{"formula": "LuTiSi", "sg": "P4/nmm, tetragonal", "xc": "r2SCAN meta-GGA", "CIELAB lightness L*": 76, "CIELAB a*": 0.00, "colour coordinate b*": -3, "metric chroma C*_ab": 3}
{"formula": "Cs4YF7", "sg": "C2/m, monoclinic", "xc": "r2SCAN meta-GGA", "ΔE(VB1–VB2) [eV]": 0.00}
{"formula": "C6H12Br2N4NiO2", "sg": "P2_1/c, monoclinic", "xc": "r2SCAN+rVV10", "volume [Å3/atom]": 10.9, "lab value": "volume 11.40 Å³/atom (223 K, diffraction)"}
{"formula": "Hf2Se3", "sg": "Cc, monoclinic", "xc": "r2SCAN meta-GGA", "G-modulus [GPa]": 46.6, "Young's modulus E [GPa]": 116, "negative ratio of transverse to axial strain": 0.24, "ρ_calc [g cm⁻³]": 8.73, "bulk modulus under hydrostatic loading [GPa]": 74.6, "universal anisotropy": 0.17}
{"formula": "ScMn3Ge2", "sg": "P63/mmc", "xc": "r2SCAN meta-GGA", "ε_2^inter(0.5 eV)": 51, "ε_2^inter(0.75 eV)": 28, "ε_2^inter(1 eV)": 21, "ε_2^inter(1.25 eV)": 19, "ε_2^inter(1.5 eV)": 19, "ε_2^inter(2 eV)": 17}
{"formula": "LaGeSe3", "sg": "P2_1/c, monoclinic", "xc": "r2SCAN+rVV10 shifted to the HSE06 gap", "589 nm refractive index along an indicatrix axis inclined at 20° to a": 2.98, "refractive index n along [010] at λ = 589 nm": 3.03, "refractive index n for 589 nm light polarised at 54° to the c axis": 3.06}
{"formula": "TiTaNbPd", "sg": "F-43m, cubic", "xc": "r2SCAN meta-GGA", "theoretical E_gap with SO coupling [eV]": 0.00}
{"formula": "CoNi2Pt8", "sg": "C2/m, monoclinic", "xc": "r2SCAN meta-GGA", "mean Bader effective charge Q_B of Co [e]": 0.76, "mean Bader effective charge Q_B of Ni [e]": 0.50, "mean Bader effective charge Q_B of Pt [e]": -0.22}
{"formula": "Sc3Au5", "sg": "P-62m", "xc": "r2SCAN meta-GGA", "maximum ρλ over the transport axes [×10⁻¹⁶ Ω m²]": 19.8}
{"formula": "Mg2ZrIr3", "sg": "Cmmm, orthorhombic", "xc": "r2SCAN meta-GGA", "elastic constant C11 [GPa]": 309, "elastic constant C12 [GPa]": 93.4, "elastic constant C13 [GPa]": 125, "elastic constant C22 [GPa]": 307, "elastic constant C23 [GPa]": 126, "elastic constant C33 [GPa]": 279}
{"formula": "AuPClF3", "sg": "Pnma, orthorhombic", "xc": "r2SCAN+rVV10", "compression modulus [GPa]": 15}
{"formula": "Y4RhAl3", "sg": "Pmm2, orthorhombic", "xc": "r2SCAN meta-GGA", "elastic constant C11 [GPa]": 67.0, "elastic constant C12 [GPa]": 53.9, "elastic constant C13 [GPa]": 56.4, "elastic constant C22 [GPa]": 115, "elastic constant C23 [GPa]": 50.6, "elastic constant C33 [GPa]": 119}
{"formula": "HgSnPo", "sg": "P4/nmm, tetragonal", "xc": "r2SCAN+rVV10", "NN Sn–Po separation [Å]": 3.03, "NN Hg–Hg separation [Å]": 3.24}
{"formula": "BaAu2ZnIn", "sg": "I-4m2", "xc": "r2SCAN meta-GGA", "n(In 5s) per atom summed over filled states": 1.6, "occupied In 5s band centre relative to E_F [eV]": -5.49, "n(In 5p) per atom summed over filled states": 2.7, "occupied In 5p band centre relative to E_F [eV]": -2.98}
{"formula": "SmGa", "sg": "Cmcm, orthorhombic", "xc": "r2SCAN meta-GGA", "orbital-resolved DOS at E_F for Sm 5d (eV⁻¹ per Sm atom)": 0.90, "orbital-resolved DOS at E_F for Ga 4s (eV⁻¹ per Ga atom)": 0.009, "orbital-resolved DOS at E_F for Ga 4p (eV⁻¹ per Ga atom)": 0.38}
{"formula": "Rb4Au2BiSb", "sg": "Amm2, orthorhombic", "xc": "r2SCAN+rVV10 shifted to the HSE06 gap", "zero-frequency electronic refractive index": 2.75, "high-frequency dielectric constant ε_∞": 7.54, "index of refraction n for 589 nm light": 3.76, "birefringence in the long-wavelength limit": 0.594, "birefringence at 589 nm": 1.178, "direct-transition absorption onset at α = 1 × 10⁴ cm⁻¹ [eV]": 2.00}
{"formula": "K3PoS2", "sg": "P-62m, hexagonal", "xc": "r2SCAN+rVV10", "spin polarization of the current [%]": -5}
{"formula": "KCuZrTeS2", "sg": "Cmcm", "xc": "r2SCAN+rVV10", "Drude plasma energy ħΩ_p [eV]": 0.46, "root-mean-square Fermi velocity [×10⁵ m/s]": 2.06, "figure of merit ρ_0λ [×10⁻¹⁶ Ω m²]": 551, "ω_p,min [eV]": 0.06, "Drude plasma energy (maximum over directions) [eV]": 0.69, "ρ_0λ along the best axis [×10⁻¹⁶ Ω m²]": 253}
{"formula": "Nb3CoC", "sg": "Cmcm, orthorhombic", "xc": "r2SCAN meta-GGA", "Drude plasma energy ħΩ_p [eV]": 2.48, "root-mean-square Fermi velocity [×10⁵ m/s]": 2.25, "figure of merit ρ_0λ [×10⁻¹⁶ Ω m²]": 19.9, "ω_p,min [eV]": 1.99, "Drude plasma energy (maximum over directions) [eV]": 3.01, "ρ_0λ along the best axis [×10⁻¹⁶ Ω m²]": 13.2}
{"formula": "RbTmP4O12", "sg": "P2_1/c, monoclinic", "xc": "r2SCAN meta-GGA", "mean Rb Bader volume [Å³]": 26.7, "mean Tm Bader volume [Å³]": 11.8, "mean P Bader volume [Å³]": 2.9, "mean O Bader volume [Å³]": 15.3}
{"formula": "NaAg2SeCl8", "sg": "P2/m, monoclinic", "xc": "r2SCAN+rVV10 shifted to the HSE06 gap", "theoretical absorption onset energy minus bandgap [eV]": 0.04, "direct-transition absorption onset at α = 10 × 10⁴ cm⁻¹ [eV]": 0.53, "α_direct at λ = 589 nm [per μm]": 17, "limiting efficiency of a 0.5-micrometre-thick solar cell based on the direct absorption spectrum [%]": 11.5}
{"formula": "Cs2SiH4F2", "sg": "C2/m", "xc": "r2SCAN meta-GGA", "E above hull [meV/atom]": 37, "cohesive energy [eV/atom]": 3.20, "ρ_calc [g cm⁻³]": 3.71}
{"formula": "TaRh2Zn", "sg": "I4/mmm, tetragonal", "xc": "r2SCAN meta-GGA", "DOS(E_F) [per eV per atom]": 0.68}
{"formula": "NiCu3Ga2", "sg": "C2/m, monoclinic", "xc": "r2SCAN meta-GGA", "DOS(E_F) [per eV per atom]": 0.32}